Simulation summary

DFT (r2SCAN) run on KCaBN2 [#119] finished: volume = 20.7 Å³/atom
r2SCAN+D3(BJ)-ATM run on SrPdO3 [C2/m], on the lattice of BaPdO3 finished: calculated band gap = 1.67 eV
DFT (LDA) run on Zr2Ag3 [#129], +1% biaxial strain parallel to (100) finished: density of states within about 0.2 eV of the Fermi level = 0.618 states/eV per atom
GFN1-xTB (tight binding) run on ZrSe3 [#11], -1.5% biaxial strain parallel to (001) (remark: without LO-TO splitting) finished: highest zone-center phonon frequency = 239 cm-1; vs experiment: unstrained ZrSe3 (P21/m): highest zone-centre phonon = 302 cm⁻¹ (298 K, Ag mode, Raman)
revM11 run on BaY2O4 [#227], +2.25% biaxial strain parallel to (110) finished: calculated band gap = 9.74 eV
DFT-PBEsol run on TiNbSiC [P63mc] finished: lowest optical phonon at the zone centre (negative if imaginary) = 103.5 cm⁻¹, resistivity from phonons at 300 K (in the basal plane) = 12.42 μΩ cm, resistivity from phonons at 300 K (along c) = 28.05 μΩ cm, electron-phonon coupling constant λ = 0.311, electrons' mean free path at 300 K = 9.637 nm
DFT (r2SCAN) run on Mg2Pt3As [R-3m] finished: density of states within about 0.2 eV of the Fermi level = 0.305 states/eV per atom
DFT (r2SCAN) run on AuGaSTe [I212121], on the lattice of AgGaSTe finished: mean distance to the nearest neighbour = 2.481 Å, mean distance from the Au site to its 4 nearest neighbours = 2.671 Å
DFT (r2SCAN) run on MgLi2SiSSe3 [#8] finished: mean distance from the Li site to its 4 nearest neighbours = 2.494 Å
DFT (r2SCAN) run on α′-Ag3In, [110], [001] shear strain component = +5.4% finished: density of states within about 0.2 eV of the Fermi level = 0.289 states/eV per atom, mean Fermi velocity = 12.57 10⁵ m/s, shear stress = 1.614 GPa
DFT (LDA) run on defect stannite ZnGa2S4 finished: formation energy = -0.83 eV/atom
DFT (r2SCAN) run on zinc-blende SiGe, biaxially strained by +1.5% in the (111) plane, cell otherwise fixed finished: calculated smallest direct gap = 1.705 eV
TPSS run on ZrTiGe2O8 [#71] finished: calculated smallest direct gap = 1.532 eV
hybrid DFT (HSE06) run on Mg2Pd3Zn [P4/mmm] finished: density of states within about 0.2 eV of the Fermi level = 0.247 states/eV per atom, shear modulus (Hill average) = 48.75 GPa, Young's modulus (Hill average) = 127.5 GPa, elastic constant C11 = 179.7 GPa, elastic constant C12 = 63.74 GPa, elastic constant C13 = 91.52 GPa
DFT (r2SCAN) run on Ba3BeN2O [#123] finished: hole mass (harmonic mean over directions) = 0.897 m_e
DFT-PBEsol run on Ta2Mn3Be [#166] (remark: without LO-TO splitting) finished: highest zone-center phonon frequency = 602 cm-1
r2SCAN+rVV10 run on Zr2SnPtS8 [P3m1] (remark: without LO-TO splitting) finished: highest zone-center phonon frequency = 365 cm-1
DFT-PBEsol run on Ga3AlPAs3 [#38], -0.75% biaxial strain parallel to (001) finished: energy relative to the unstrained cell = 0.935 meV/atom, mean in-plane stress, positive in tension = -0.914 GPa
r2SCAN+D3(BJ) run on Ba2OsBiO6 [#148], +1.5% [1-100] uniaxial strain (remark: not the ground state) finished: volume = 15.3 Å³/atom
DFT (r2SCAN) run on Cu2Ag [#227], fixed Cu2In cell finished: mean distance to the nearest neighbour = 2.638 Å, mean distance from the Ag site to its 16 nearest neighbours = 2.958 Å
hybrid DFT (HSE06) run on 3R-AgGaO2, +2% [11-20] uniaxial strain finished: mean transverse strain = -0.439 %
LAK run on ZrTi2SSe5 [Cm] finished: calculated band gap = 0.20 eV
DFT-PBEsol run on Hf3AlN2 [#71] finished: calculated band gap = 0.00 eV
PET-MAD-S 1.6+D3(BJ) (machine-learned potential) run on Al3P2Sb [I-4m2] finished: mean lattice thermal conductivity at 300 K = 31.75 W/(m K), lattice thermal conductivity across the c axis at 300 K = 36.61 W/(m K), mean lattice thermal conductivity at 300 K with a single isotope of each element = 32.17 W/(m K)
hybrid DFT (HSE06) run on SrPdCu4 [#187] finished: volume = 16.8 Å³/atom
EAM (force field) run on Ta3Cu [#223] finished: shear modulus (Hill average) = 35.45 GPa, Young's modulus (Hill average) = 97.20 GPa, elastic constant C11 = 254.4 GPa, elastic constant C12 = 61.16 GPa, elastic constant C44 = 15.30 GPa, Poisson's ratio (Hill average) = 0.371
PET-OMAD-S (machine-learned potential) run on Ca3STe2 [#164] finished: formation energy = -1.81 eV/atom
DFT (LDA) run on Ti2PdNi3Al2 [P-4m2], +4.5% shear strain between [001] and [100] finished: calculated band gap = 0.00 eV
DFT-PBEsol run on RuCo2NiSi8 [#123] finished: lowest optical phonon at the zone centre (negative if imaginary) = 138.4 cm⁻¹
SevenNet-l3i5 (machine-learned potential) run on Zr2WNi [P4/mmm] finished: bulk modulus = 161 GPa
DD-RSH-CAM run on Ga3AlN4 [I-42m], +1.2% biaxial strain in the (001) plane finished: calculated band gap = 3.95 eV; vs experiment: Al0.25Ga0.75N (alloy, amorphous): optical gap = 4.1 eV (film, from transmission cutoff near 300 nm, UV-visible transmission)
DFT-PBEsol run on β-WB [#63] finished: bulk modulus = 361 GPa; vs experiment: WB (I41/amd): bulk modulus = 381 GPa (powder, radial X-ray diffraction in a diamond anvil cell to 36 GPa)